First-principles data

ZrHf3N4 (C2/m) by PET-OMat-S (machine-learned potential) -> bulk modulus B0 249 GPa
PbSnCs₂Cl₆ (P4/mmm, No. 123), (001) plane strained biaxially by +2% by HSE06 hybrid DFT -> computed band gap 1.85 eV
In2ScAlN4 (Cm), -1% uniaxial strain along [100] by DFT (PBE) -> effective mass of electrons 0.19 mₑ
ordered GeS₀.₂₅Se₀.₇₅ (Pmc2₁, No. 26), -2% uniaxial deformation along [100] by rev-vdW-DF2 -> computed lowest direct bandgap 0.878 eV
SnO₂ (tin(IV) oxide) (P3₂21, No. 154) by MACE-MPA-0 (machine-learned potential) -> formation energy from the elements -1.48 eV atom⁻¹; vs experiment: SnO2 (P42/mnm): formation enthalpy = -579 kJ/mol (298 K)
AgCoMo₃Nb₃ (R3, No. 146) by MACE-MPA-0 (machine-learned potential) -> Voigt–Reuss–Hill shear modulus 64.90 GPa, modulus of elasticity (Hill average) 174.3 GPa, stiffness matrix element C11 273.0 GPa, stiffness matrix element C12 139.7 GPa, stiffness matrix element C13 150.4 GPa, stiffness matrix element C33 241.8 GPa
YScSi2O7 (C2), +3.6% biaxial strain in the (001) plane by PET-MAD-S 1.6 (machine-learned potential) -> E(ε) − E(0) 21.07 meV per atom, mean in-plane normal stress in the tension-positive convention 7.513 GPa
MgCdTe2 (P-4m2) by DFT (PBEsol) -> energy relative to the Cm phase -1.53 meV per atom
HfN (hafnium(III) nitride) (P6₃/mmc, No. 194), under uniaxial strain of +3.6% in the [0001] direction, other dimensions fixed by DFT (PBE) (remark: without LO-TO splitting) -> highest phonon wavenumber at q = 0 (without LO–TO splitting) 575 cm^-1
CuAu-ordered CGSe by DFT-LDA -> density 5.764 g/cc, mean nearest-neighbor separation 2.368 Å; vs experiment: CuGaSe2 (chalcopyrite, I-42d): density = 5.56 g/cm³
GaBP₂ (P4̄m2, No. 115) by HSE06+D3(BJ) -> computed band gap 1.19 eV
beta-trimagnesium diarsenide (P3̄m1, No. 164) by SevenNet-l3i5+D3(BJ) (machine-learned potential) -> volume per atom 20.5 Å^3/atom; vs experiment: Mg3As2 (Pn-3m): volume = 22.70 Å³/atom (diffraction)